First-principles data

At the LDA level, CrO3 in Ama2 (+0.8% biaxial strain in the (010) plane) shows a strain energy of 0.323 meV atom⁻¹ and a mean in-plane normal stress in the tension-positive convention of 0.511 GPa. According to PBE+U, Ca4V2O9 in P63/m has a highest spin moment of any atom of 0.000 μB. At the PET-MAD-S 1.6+D3(BJ) (machine-learned potential) level, Mg2Cl3Br in P3m1 shows an enthalpy of formation of -2.14 eV/atom. According to LDA, ZrSi3O8 in P3m1 (remark: doubtful: it includes the strain energy of another functional's geometry) has an enthalpy of formation of -3.07 eV/atom. According to PBEsol, Cu2InAl3 in Fmm2 (+0.75% shear strain between [001] and [010]) has an average nearest-neighbour interatomic distance of 2.566 Å, a d_min(In–first shell) of 2.682 Å and a distance from indium to the furthest atom in its first coordination sphere of 3.372 Å. Experimentally, unstrained CuAlO2 (R-3m) has a volume of 10.04 Å³/atom (diffraction). At the PET-OMAD-S (machine-learned potential) level, 3R-CuAlO2 ((0001) in-plane biaxial strain of +1.2%) shows an average volume per atom of 10.1 Å3/atom. According to PBEsol, ZrTiN2 in P-6m2 (+1.5% biaxial strain in the (0001) plane) has a minimum optical phonon frequency ω_min at the Γ point (imaginary modes negative) of 202.2 cm^-1. At the WC level, MnCoPt3Ni3 in P-4m2 shows a magnetic moment of 0.04 Bohr magnetons per atom. According to PBE, Ag2TaSbO6 in R-3 has an average volume per atom of 12.3 Å3/atom. According to GFN1-xTB (tight binding), SiGe in R3m has an average volume per atom of 23.2 Å3/atom. At the HSE06 level, Mo4AlS8 in F-43m shows a highest spin moment of any atom of 0.230 μB. At the MACE-MPA-0 (machine-learned potential) level, AgLi6BiO6 in R-3m (remark: doubtful: the cell is unstable against strain in DFT) shows an elastic tensor component C11 of 116.1 GPa, an elastic tensor component C12 of 85.93 GPa, an elastic tensor component C13 of 58.63 GPa, an elastic tensor component C33 of 148.8 GPa and an elastic tensor component C44 of 11.46 GPa. According to PBEsol, CuIn2Te4 in I-4 has an a of 5.983 Å, a c of 12.02 Å, a mass density of 6.202 g/cm3, an average nearest-neighbour interatomic distance of 2.616 Å, a d_min(In–first shell) of 2.795 Å and a distance from indium to the furthest atom in its first coordination sphere of 2.809 Å. According to PBE+D3(BJ), Ag5CuIn2 in Pm has an average volume per atom of 17.3 Å3/atom. At the PBE+D4 level, wurtzite GaSb shows an average volume per atom of 28.5 Å3/atom. At the r2SCAN level, Al5BN6 in P3m1 (at 2.5 GPa) shows a relative change in volume ΔV/V_0 of -1.086 %. At the PBE level, MoWO5 in I4mm shows a mass density of 4.741 g/cm3, an average nearest-neighbour interatomic distance of 1.882 Å, an a of 5.266 Å, a c of 9.087 Å and a mean distance between the molybdenum site and the 5 closest atoms of 1.904 Å. According to PBE, Y2Al3BN6 in P3m1 has an average volume per atom of 12.3 Å3/atom. At the GFN1-xTB (tight binding) level, SiSn in Fm-3m shows an E − E(R-3m) of -85.25 meV atom⁻¹. According to MACE-MPA-0 (machine-learned potential), hcp Au in P63/mmc ([1-100], [0001] shear strain component = +1.8%) (remark: without LO-TO splitting) has a highest-frequency Γ mode without LO–TO splitting of 129 cm^-1. According to PBE, LiAgGa2S4 in I-42m (remark: doubtful: it includes the strain energy of another functional's geometry) has an enthalpy of formation of -0.74 eV/atom. According to PET-OMat-S (machine-learned potential), MgZnO2 in R-3m (-1.6% strain applied along the [1-100] axis) has an average volume per atom of 9.9 Å3/atom. According to PET-OMat-S+D3(BJ) (machine-learned potential), Ag2CeAs2 in P-3m1 (remark: without LO-TO splitting) has a highest-frequency Γ mode without LO–TO splitting of 188 cm^-1. At the PBEsol level, a two-dimensional structure of In3GaSe4 (in-plane strain: +1%, biaxial) (remark: doubtful) shows a directional harmonic mean hole mass ⟨1/m_h*⟩⁻¹ of 4.960 mₑ.